Calculated properties

DFT (r2SCAN) run on NbFeCaSrO6 (Cc, monoclinic) finished: energy of formation = -2.8 eV/atom
hybrid DFT (HSE06) run on BaCsSi2NH6F22 (P1, triclinic) finished: calculated least direct gap = 6.78 eV
r²SCAN+rVV10 run on Si3BP5 (P1, triclinic) finished: volume = 17 Å³/atom
r²SCAN+U run on CoNi4GeO8 (F-43m, cubic) finished: lead of parallel spins over the best other order = -164 meV per magnetic atom
r²SCAN+U+rVV10 run on SnHfCoO6 (P21212, orthorhombic) finished: volume = 11 Å³/atom
G0W0 with the Bethe-Salpeter equation (from r²SCAN) run on BeB2O4 (Pna21, orthorhombic) finished: energy of the lowest direct exciton by G0W0 and the Bethe-Salpeter equation = 10.73 eV, calculated binding energy of the exciton that the optical gap counts = 1.27 eV
DFT (r2SCAN) run on Mo3GeSi5 (P-4m2) finished: energy of formation = -0.4 eV/atom
DFT (r2SCAN) run on Co3IrO6 (Ia-3) finished: energy of formation = -1.1 eV/atom
r²SCAN+rVV10 run on Ir2CoS5 (P-1, triclinic) finished: energy of formation = -0.4 eV/atom
r²SCAN+rVV10 run on VNbSrO6 (P212121, orthorhombic) finished: density = 4.61 g/cm³, energy above competing phases = -3 meV/atom, cohesive energy = 6.44 eV/atom
DFT (r2SCAN) run on orthorhombic InAgS2 finished: volume = 25 Å³/atom; vs experiment: volume = 24.22 Å³/atom (diffraction)
r²SCAN+rVV10 run on Nb2Zn2Se5 (P1, triclinic) finished: energy of formation = -0.9 eV/atom
r²SCAN+rVV10 run on Fe2CuGeC2O4F12 (Pmna, orthorhombic) finished: volume = 13 Å³/atom
r²SCAN+rVV10 run on In2PdSe4 (R-3m, rhombohedral) finished: density = 5.91 g/cm³, energy above competing phases = 67 meV/atom, cohesive energy = 3.46 eV/atom, states at Fermi level = 0.28 per eV per atom
DFT (r2SCAN) run on Ru2MgO5 (C2/m, monoclinic) finished: largest atomic moment = 0.93 μB, magnetisation = 0.00 T, size of the spin polarisation at Fermi level = 0.00 %
DFT (r2SCAN) run on Pd11CoTi2HfSc (Amm2, orthorhombic) (remark: the magnetic order is undecided) finished: largest atomic moment = 1.79 μB, magnetisation = 0.07 T, size of the spin polarisation at Fermi level = 56 %, lead of parallel spins over the best other order = 1 meV per magnetic atom